Computed values

C₁₄H₁₆Cl₂N₂O₆ (#2)
functional: HSE06+D3(BJ)
calculated energy band gap: 2.47 eV

Pd₂SbZr (#194), fixed ZrNi₂Sb cell
functional: HSE12
calculated energy band gap: 0.00 eV

C₂₈H₁₆N₂ (#15)
functional: vdW-DF3-opt2
remark: doubtful: the cell isn't fully relaxed
calculated energy band gap: 1.43 eV

In3Ga3NP4As (P1), -1.5% biaxial strain in the (010) plane
functional: r²SCAN0
calculated energy band gap: 1.94 eV

CrRuV₆ (#65)
functional: DFT (r2SCAN)
calculated energy band gap: 0.00 eV

HfSe2 (Pca21)
functional: hybrid DFT (HSE06)
calculated energy band gap: 1.50 eV
lab value: HfSe2 (P-3m1): band gap 1.13 eV

C₈H₈Sb₂Se₂ (#15), under 3 GPa
functional: DFT (LDA)
calculated energy band gap: 0.00 eV

NbP₂ (#12), biaxially strained by +3% in the (001) plane
functional: DFT-PBEsol
calculated energy band gap: 0.00 eV

MgO₆PbTaY (#216)
functional: AM05
calculated energy band gap: 3.16 eV

AgCuS₃Sc₂Te (#8)
functional: vdW-DF
calculated energy band gap: 1.18 eV

Ge₂HfO₆Sr (#216), fixed SrHfPb₂O₆ cell
functional: TASK
calculated energy band gap: 2.64 eV

InGaWO6 (P-31c)
functional: SCAN
calculated energy band gap: 3.01 eV

Sc4TeSe5 (C2)
functional: DFT-PBEsol
calculated energy band gap: 0.74 eV

Cr₇LaO₁₂ (#204)
functional: DFT (r2SCAN)
calculated energy band gap: 0.00 eV

trigonal Se (P3121), +1.5% shear strain between [0001] and [1-100]
functional: HSE06+D3
calculated energy band gap: 2.08 eV
lab value: unstrained Se (P3121): band gap 1.79 eV

Ag₃PtSc₄ (#123)
functional: hybrid DFT (HSE06)
calculated energy band gap: 0.00 eV

LiNaO₄W (#82), fixed NaLiCrO₄ cell
functional: GW (G₀W₀@HSE06)
calculated energy band gap: 8.06 eV

Li2V2Se3S (P3m1), on the lattice of Li2Nb2Se3S
functional: DFT-PBEsol
remark: doubtful: the gap is so narrow that the bands may be crossed or inverted
calculated energy band gap: 0.10 eV

Cu2Bi2HfO4SeS (Cmcm)
functional: DFT (r2SCAN)
calculated energy band gap: 0.73 eV

CrLaO₄ (#88), treated as non-magnetic
functional: DFT-PBEsol
calculated energy band gap: 0.00 eV

SnTe (#139), fixed PbTe cell
functional: SCAN+rVV10
remark: doubtful: the gap is so narrow that the bands may be crossed or inverted
calculated energy band gap: 0.03 eV
lab value: unstrained SnTe (Fm-3m): band gap 0.2 eV

Li₂MgS₆Y₃ (#12), under +2.25% shear between [001] and [010]
functional: hybrid DFT (HSE06)
calculated energy band gap: 0.00 eV

Sn2Ge3Te5 (Immm)
functional: MS-B86bl
calculated energy band gap: 0.00 eV

α-OPb
functional: hybrid DFT (HSE06)
calculated energy band gap: 1.89 eV
lab value: band gap 1.94 eV (an indirect gap, at 300 K, by optical absorption, on a single crystal)

F₆KRh (#148), biaxially strained by +2% in the (101̄0) plane
functional: hybrid DFT (HSE06)
remark: doubtful: the cells may differ in a second way, such as a distortion that only some of them made, so their differences needn't come from the stated change
calculated energy band gap: 1.88 eV

CuO₈Zn₇ (#123), biaxially strained by +1% in the (110) plane
functional: hybrid DFT (HSE06)
remark: doubtful
calculated energy band gap: 0.95 eV

ordered AgAlS₁.₅Te₀.₅ (#5), -0.8% uniaxial strain parallel to [001]
functional: evGW0@r²SCAN
calculated energy band gap: 2.91 eV

Ga₂Te₅ (#87), under +2.25% shear between [001] and [100]
functional: hybrid DFT (HSE06)
calculated energy band gap: 1.62 eV
lab value: Ga2Te5 (I4/m): smallest direct gap 1.36 eV (film, optical absorption corrected for scattering)

Al₆Co₅ (#71)
functional: HSEsol
calculated energy band gap: 0.00 eV

PSb₂Sc₄Se (#123)
functional: DFT-PBEsol
calculated energy band gap: 0.00 eV

Ta8Ru3Mg (P4/mmm)
functional: BEEF-vdW
calculated energy band gap: 0.00 eV

AgAl₅CuPt (#99), +0.75% uniaxial strain parallel to [001]
functional: hybrid DFT (HSE06)
calculated energy band gap: 0.00 eV